DFT results

Q: What does r2SCAN give for ClCs$_2$F (R$\bar{3}$m, no. 166) (under biaxial strain of -1.2% in the (0001) plane)?
A: The strain perpendicular to the (0001) plane is 1.290 %.

Q: What does LDA give for B$_2$InN$_3$ (Amm2, no. 38)?
A: The conduction-band effective mass is 0.44 mₑ.

Q: What does PBE+U give for FeZnSi2O6 (C2/c)?
A: The mean atomic volume is 11.7 Å³ per atom.

Experiment gives MgO2Zn (alloy, P63mc) a band gap of 4.5 eV (film).
Task: estimate the GW (G0W0 from PBEsol) result for MgO$_2$Zn (R$\bar{3}$m, no. 166) (uniaxial [0001] strain of -3%).
Answer: calculated bandgap 4.74 eV

Task: estimate the GW (G0W0 from PBE) result for ZrGeSi2O8 (C2/m) (+1.6% biaxial strain in the (001) plane).
Answer: calculated bandgap 4.85 eV

As measured, CSi (cubic, F-43m) has a smallest direct gap of 6.0 eV (300 K).
Task: estimate the PW91 result for 4H-CSi.
Answer: calculated direct band gap 3.382 eV

Task: estimate the PBEsol result for GePt$_2$Si (Pmc2$_1$, no. 26) (under biaxial strain of +0.75% in the (001) plane).
Answer: calculated bandgap 0.00 eV

Q: What does Stillinger-Weber (force field) give for Zn2SeTe (P3m1)?
A: The compression modulus is 78 GPa.

Task: estimate the PBEsol result for Si$_4$Ti$_3$Zr (Pm, no. 6) (uniaxial [010] strain of -3%).
Answer: electronic density of states near the Fermi level (within about 0.2 eV) 0.335 states/eV per atom

Task: estimate the PBE0@PBE result for GeN$_8$Si$_2$Sn$_3$ (Pm, no. 6).
Answer: calculated direct band gap 3.180 eV

In experiments on As4S3Se3 (amorphous), the density is 3.92 g/cm³.
Task: estimate the PBE+D3(BJ) result for As4S3Se3 (Cm).
Answer: a-axis lattice constant 13.06 angstrom, lattice parameter b 3.663 angstrom, lattice constant c 9.109 angstrom, ρ 4.849 g/cm³, average nearest-neighbor distance 2.454 angstrom and β angle of the conventional unit cell 95.90 °

Task: estimate the PBEsol result for a sheet of WSSe (-2% biaxial strain in its plane) (remark: doubtful).
Answer: EA 3.28 eV

Task: estimate the PBEsol result for thortveitite-type Ge$_2$In$_2$O$_7$ (C2/m, no. 12).
Answer: harmonic mean of the directional hole effective masses 1.227 mₑ

Task: estimate the LDA result for AlGaO$_6$Sc$_2$ (Cm, no. 8).
Answer: mean atomic volume 11.2 Å³ per atom

Q: What does SevenNet-l3i5 (machine-learned potential) give for AlNbO$_6$Sr$_2$ (P4/mmm, no. 123) (under biaxial strain of -2% in the (100) plane)?
A: The mean atomic volume is 12.2 Å³ per atom.

Q: What does r2SCAN give for FH$_3$HgMg (Amm2, no. 38)?
A: The mean atomic volume is 12.0 Å³ per atom.

Q: What does HSE06@PBE give for RbOH (Cmcm) (+3% shear strain between [010] and [001])?
A: The calculated direct band gap is 4.982 eV.

Q: What does PBE give for chalcopyrite CuGaSe2 (I-42d) (+1.5% biaxial strain in the (001) plane, other dimensions held)?
A: The average nearest-neighbor distance is 2.466 angstrom, the shortest Se–X distance (X in the first shell) is 2.457 angstrom and the longest Se bond length in the first coordination shell is 2.493 angstrom.

Q: What does SevenNet-l3i5+D3(BJ) (machine-learned potential) give for PtS$_4$Sn (P2/m, no. 10)?
A: The lowest Γ-point phonon frequency excluding acoustic modes (imaginary reported as negative) is 81.12 cm⁻¹.

Q: What does LDA give for BiClPbZn (P$\bar{6}$m2, no. 187) (using the PbZnBiBr cell parameters)?
A: The electronic density of states near the Fermi level (within about 0.2 eV) is 0.293 states/eV per atom.

Q: What does PBE give for AlO$_4$P tridymite (P6$_3$mc, no. 186) (remark: doubtful)?
A: The harmonic mean of the directional hole effective masses is 1.750 mₑ.

Task: estimate the LDA result for In2AlN3 (I-4m2).
Answer: elastic constant C$_{13}$ 134.4 GPa, elastic constant C$_{33}$ 199.8 GPa, elastic constant C$_{44}$ 94.42 GPa, ν$_H$ 0.316, Vickers hardness H$_V$ from an empirical formula 9.949 GPa and v$_L$ (polycrystal) 6.301 km s⁻¹

Q: What does PET-MAD-S 1.6 (machine-learned potential) give for Pb4P (I4/mmm)?
A: The formation enthalpy is 0.12 eV atom⁻¹.

Task: estimate the r2SCAN result for CuZnO2 (P3m1) (on the lattice of CdZnO2) (remark: doubtful: a control may not isolate what it is meant to, or may not be quite as described).
Answer: total magnetic moment per atom 0.21 μB/atom

Task: estimate the LDA result for Ge$_4$SSe$_3$ (Pm, no. 6) (under biaxial strain of -2% in the (001) plane).
Answer: strain energy per atom 6.626 meV/atom and avg. in-plane stress (+ = tension) -2.623 GPa

Task: estimate the PBE result for Ge$_2$HfO$_8$Zr (P2, no. 3).
Answer: formation enthalpy -2.43 eV atom⁻¹

Task: estimate the PBE result for a free-standing 2D crystal of GaInSeTe (in-plane strain: +2.4%, biaxial).
Answer: conduction-band effective mass 0.17 mₑ

Q: What does PBEsol give for C$_3$MoTaW (R3, no. 146)?
A: The ρ is 12.98 g/cm³, the average nearest-neighbor distance is 2.197 angstrom, the a-axis lattice constant is 5.084 angstrom, the lattice constant c is 8.513 angstrom and the average of the 6 shortest interatomic distances from the C site is 2.210 angstrom.

Task: estimate the LDA result for GaInSe$_3$ (Cm, no. 8).
Answer: formation enthalpy -0.44 eV atom⁻¹

Q: What does PBEsol give for In2PAs (P-4m2) (-2% uniaxial strain along [001])?
A: The strain energy per atom is 1.755 meV/atom and the uniaxial tensile stress (negative in compression) is -0.985 GPa.

Q: What does PBE+D3(BJ) give for Cl$_6$Mg$_2$Zn (C2/m, no. 12) (under biaxial strain of +1% in the (001) plane)?
A: The calculated direct band gap is 4.660 eV.

Task: estimate the optB88-vdW result for Cu$_3$GeTe (Pmmm, no. 47).
Answer: electronic density of states near the Fermi level (within about 0.2 eV) 0.561 states/eV per atom